Computed values

[PBEsol] LiNbO3-type nickel titanate: net magnetization = 0.00 μB/atom; vs measured: NiTiO3 (R-3): saturation moment per atom 0.446 μB (in a saturating field, 1.5 K, pulsed-field magnetisation)
[PBEsol] KLiMn3O6 (space group C2): net magnetization = 0.45 μB/atom
[LDA] LaCrGe3 (space group P63/mmc), spins alternating (10-10) planes: net magnetization = 0.00 μB/atom; vs measured: LaCrGe3 (hexagonal, P63/mmc): saturation moment per atom 0.25 μB
[r2SCAN] Co3PO4F3 (space group R3): net magnetization = 0.00 μB/atom